Formula	Space group	System	Functional	Remark	Average volume per atom [Å³/atom]	experimental value
monoclinic Ti$_{10}$B$_{5}$CSi$_{4}$	Pm	uniaxial strain ε = +0.5% along [100]	r2SCAN+D3(BJ)	-	13.1	-
monoclinic Rh$_{2}$Pt$_{5}$	C2/m	-	DFT-PBEsol	-	14.6	-
polar orthorhombic zirconium(IV) oxide	-	-	SevenNet-l3i5 (machine-learned potential)	-	11.8	volume = 11.28 Å³/atom (diffraction)
trigonal Zn$_{2}$Ga$_{2}$S$_{2}$Se$_{3}$	P-3m1	-	rev-vdW-DF2	-	21.5	-
PbSn4O9	C2	-	r2SCAN+rVV10	-	15.4	-
monoclinic Cu$_{2}$N$_{2}$C$_{2}$SO	Pm	-	rev-vdW-DF2	-	15.7	-
cubic YbPt	Pm-3m	+1.2% biaxial strain parallel to (111)	DFT (r2SCAN)	doubtful	20.6	unstrained YbPt (Pnma): volume = 20.63 Å³/atom (diffraction)
triclinic C$_{2}$H$_{7}$N$_{3}$S$_{2}$	P-1	-	PET-OMAD-S+D3(BJ) (machine-learned potential)	-	9.0	-
orthorhombic Ta$_{3}$W$_{3}$Mo$_{2}$	Immm	uniaxial strain ε = -2.4% along [001]	PET-OMat-S (machine-learned potential)	-	16.6	-
chalcopyrite silver aluminium diselenide	-	uniaxial strain ε = -1% along [001]	hybrid DFT (HSE06)	-	24.7	unstrained AgAlSe2 (I-42d): volume = 23.83 Å³/atom (diffraction)
tetragonal Co$_{4}$Pt$_{5}$	I4/mmm	-	PET-OMat-S (machine-learned potential)	-	13.7	-
rhombohedral Al$_5$GaInP$_7$	R3m	-1% biaxial strain in the (0001) plane	DFT (r2SCAN)	-	20.9	-